First-principles data

crystal & symmetry & case & experiment & functional & remark & result \\
\hline
Na2CoSn2O6 & Fdd2 & - & - & PBE+U & - & lattice parameter a 7.837 angstrom; unit-cell parameter b 22.45 angstrom; cell length c 8.396 angstrom \\
Al$_{2}$CuCo & Cmme & -1.5% (001) biaxial strain & - & RPBE & - & density of states N(E) averaged over approximately E$_{F}$ ± 0.2 eV 0.107 states/eV per atom \\
MgSiAs$_{2}$ & Pna2$_{1}$ & - & MgSiAs2 (I-42d): band gap 1.83 eV & HSE06@PBE & - & computed energy band gap 2.05 eV \\
Ni$_{3}$Fe$_{2}$Mn & P2/m & +1% (001) biaxial strain & - & GGA-PBE & - & maximum distance from Fe to its first-shell neighbors 2.628 angstrom; ε$_{⊥}$ (normal to the (001) plane) -0.583 % \\
rock-salt CsCl & Fm-3m & - & CsCl (CsCl type, Pm-3m): bulk modulus 18.22 GPa (single crystal, 286 K, adiabatic, ultrasonic pulse) & r2SCAN+D3(BJ) & - & bulk elastic modulus 16 GPa \\
Cu2WS4 & - & sheet & - & GGA-PBEsol & - & computed energy band gap 1.61 eV \\
Ga$_{6}$PN$_{5}$ & P31m & +1.5% (0001) biaxial strain & - & GGA-PBEsol & - & lattice parameter a 5.786 angstrom; cell length c 5.327 angstrom; ρ$_{calc}$ 5.584 g cm⁻³; average nearest-neighbor distance ⟨d$_{NN}$⟩ 1.995 angstrom; distance from phosphorus to the closest atom in its first coordination shell 2.289 angstrom; maximum distance from P to its first-shell neighbors 2.302 angstrom \\
ZnSnO3 & R32 & - & ZnSnO3 (phase not stated): band gap 3.5 eV (1e+20 carriers per cm³) & GLLB-SC & - & computed energy band gap 2.74 eV \\
Al$_{2}$PAs & R3m & - & - & r2SCAN meta-GGA & doubtful: it includes the strain energy of another functional's geometry & formation energy -0.69 eV per atom \\
NbWReS6 & - & sheet, +1.2% biaxial strain in its plane & - & r2SCAN meta-GGA & - & conduction band minimum below the vacuum level 4.71 eV \\
BiCaNa$_{3}$Se$_{4}$ & P$\bar{4}$3m & - & - & SevenNet-l3i5 (machine-learned potential) & - & longitudinal sound velocity v$_{l}$ (polycrystalline) 3.190 km s⁻¹; shear sound speed (polycrystalline) 1.362 km s⁻¹; Θ$_{D}$ (elastic) 143.0 K \\
In$_{2}$ZnSiO$_{6}$ & I4/m & - & - & DFT-LDA & - & computed energy band gap 0.85 eV \\
Na$_{2}$S$_{3}$ & Cmc2$_{1}$ & at the lattice parameters of Na$_{2}$Se$_{3}$ & - & PBE+D3(BJ) & - & computed smallest valence-to-conduction band gap at the same k-point 0.997 eV \\
infinite-layer CoCaO$_{2}$ & P4/mmm & ε_[100] = -0.8%, uniaxial & - & GGA-PBE & - & cell length c 3.241 angstrom; ρ$_{calc}$ 4.623 g cm⁻³; average nearest-neighbor distance ⟨d$_{NN}$⟩ 2.049 angstrom; distance from calcium to the closest atom in its first coordination shell 2.492 angstrom; maximum distance from Ca to its first-shell neighbors 2.510 angstrom; mean ε$_{trans}$ 0.285 % \\
WTaSe$_{4}$ & - & two-dimensional (2D) nanosheet & - & RPBE & - & vacuum work function 5.20 eV \\
HfTi3N4 & Cmmm & +1.5% shear strain between [100] and [010] & - & PET-OMat-S (machine-learned potential) & - & E(ε) − E(0) 0.854 meV per atom; shear stress component 1.838 GPa \\
SnS & - & two-dimensional (2D) nanosheet & - & HSE06 hybrid DFT & - & ionization potential 4.76 eV \\
GeCdS$_{2}$ & P4/mmm & - & - & DFT-LDA & - & density of states N(E) averaged over approximately E$_{F}$ ± 0.2 eV 0.088 states/eV per atom \\
W2MoS3Se3 & - & sheet, +2.4% uniaxial strain in its plane, at right angles to a shortest lattice vector, other dimensions held & - & GGA-PBEsol & - & computed energy band gap 1.60 eV \\
Ba2TiZrO6 & P4/mmm & +2% uniaxial strain along [100], other dimensions held & - & LAK & - & direction-averaged hole mass m$_{h}$ (harmonic mean) 1.405 m_0 \\
Ga$_{5}$P$_{3}$As$_{2}$ & R3m & ε_[1$\bar{1}$00] = -4.5%, uniaxial & - & GFN1-xTB (tight binding) & - & average volume per atom 22.6 Å³ per atom \\
Sb$_{2}$SeTe$_{2}$ & - & two-dimensional (2D) nanosheet, +0.75% in-plane biaxial strain & - & PET-OMat-S (machine-learned potential) & without LO-TO splitting & top zone-centre optical mode 170 cm^-1 \\
LuSH & P4/nmm & at the lattice parameters of LaSH & - & HSE06 hybrid DFT & - & computed energy band gap 2.02 eV \\
Al$_{3}$GaN$_{4}$ & P3m1 & +1.6% axial strain along [0001] at fixed cross-section & Al0.75Ga0.25N (alloy, wurtzite, P63mc): band gap 5.25 eV (film, 300 K, deep-UV photoluminescence) & GGA-PBEsol & - & computed smallest valence-to-conduction band gap at the same k-point 3.112 eV \\